Calculated properties

B3 AlSb by GW (G₀W₀@LDA) => computed band gap 1.58 eV [experiment: band gap 1.6 eV (zincblende, 0 K)]
Rb2Te in Fm-3m, on the lattice of Rb2Se by PBE0@PBE => computed band gap 3.73 eV [experiment: unstrained Rb2Te (phase not stated): band gap 3.3 eV]
Zr2CN in P-6m2 by r²SCAN => computed band gap 0.00 eV
C2Nb in P6/mmm by GGA-PBE => computed band gap 0.00 eV
CaF8Sr3 in Pm-3m by GGA-PBEsol => computed band gap 6.79 eV
B1 MgO by GGA-PBE => computed band gap 4.71 eV [experiment: band gap 7.8 eV (rock-salt, approximate)]
NiSe in P63/mmc, on the lattice of NiS by RPBE => computed band gap 0.00 eV
Zn2SSe in P-4m2, +4.5% biaxial strain in the (001) plane by PBE0@PBE => computed band gap 3.18 eV
zinc-blende CdTe in F-43m by GW (G₀W₀@PBE) => computed band gap 1.48 eV [experiment: band gap 1.45 eV (cubic)]
SnSi7 in R3m by GGA-PBE (remark: doubtful: the gap is so narrow that the bands may be crossed or inverted) => computed band gap 0.10 eV
Zr2TaB6 in R-3m by GGA-PBE => computed band gap 0.00 eV
rutile O2Sn by r2SCAN+D3(BJ) => computed band gap 1.81 eV [experiment: band gap 3.6 eV (bulk)]
HP3-S2Si by GGA-PBEsol => computed band gap 2.91 eV
InAlN2 in P3m1, -3.6% biaxial strain in the (10-10) plane, other dimensions held by GW (G₀W₀@PBEsol) => computed band gap 2.22 eV [experiment: Al0.5In0.5N (alloy, wurtzite, P63mc): optical gap 2.56 eV (film, sputtered on sapphire, degenerate n-type 10^20-10^21 cm-3, Burstein-Moss shifted)]
HfTi2N3 in I4/mmm by GGA-PBE => computed band gap 0.00 eV
half-Heusler NiSiTi, +2.4% axial strain in the [001] direction by LDA => computed band gap 0.74 eV
ringwoodite (Mg2O4Si) by LAK => computed band gap 6.17 eV [experiment: Mg2O4Si (forsterite, Pnma): band gap 8.8 eV]
Mg3Sb2 in P-3m1, P = 1 GPa by PBE0@PBE => computed band gap 1.15 eV [experiment: Mg3Sb2 (P-3m1) at ambient pressure: band gap 0.8 eV]
AlGa2N3 in P3m1, (0001) plane strained biaxially by +1% by GGA-PBE => computed band gap 2.08 eV [experiment: AlGa2N3 (alloy, P63mc): band gap 4.09 eV (film, photoluminescence peak)]
AsGaIn2P2 in I-4m2 by LDA => computed band gap 0.24 eV
SiGe in Pmma by PBE+SOC => computed band gap 0.35 eV [experiment: Si0.5Ge0.5 (alloy, amorphous): optical gap 1.45 eV (film, hydrogenated a-Si,Ge:H, about 50 at.% Ge, glow discharge, Tauc plot)]
B3 OZn, (111) plane strained biaxially by -2% by HSE06@PBE => computed band gap 2.47 eV [experiment: unstrained OZn (zinc blende, F-43m): band gap 3.27 eV]
zircon-type LuVO4 in I41/amd by PBE0 => computed band gap 5.15 eV [experiment: optical gap 3.76 eV (at an unstated temperature, by optical absorption, on a single crystal)]
BeTe in F-43m, -0.5% axial strain in the [111] direction by GW (G₀W₀@PBEsol) => computed band gap 2.65 eV [experiment: unstrained BeTe (F-43m): band gap 2.8 eV]
alpha-quartz BeF2 in P3121 by r²SCAN => computed band gap 9.29 eV
CdHgS2 in P-4m2 by HSE => computed band gap 0.93 eV
AuIn2 in Fm-3m, -3% biaxial strain in the (001) plane by r²SCAN => computed band gap 0.00 eV [experiment: unstrained AuIn2 (Fm-3m): band gap 0 eV (a metal, no gap)]
GaHO2 in Pnnm, keeping the HAlO2 lattice by HSE => computed band gap 6.61 eV [experiment: GaHO2 (α, Pnma): optical gap 5.27 eV (direct allowed transition, sol-gel dip-coated film on quartz, UV-VIS absorption)]
hexagonal Cl3La by HSE06@PBE => computed band gap 6.73 eV [experiment: optical gap 6.53 eV (10 K, luminescence excitation spectrum)]
BeS2Zn in P3m1 by LDA (VWN) => computed band gap 2.89 eV
2H-AlN by GGA-PBEsol => computed band gap 4.11 eV [experiment: band gap 6.2 eV (wurtzite, 298 K)]
Ba2CuO2Cl in R-3m, +1.5% uniaxial strain along [0001], other dimensions held by HSE => computed band gap 3.97 eV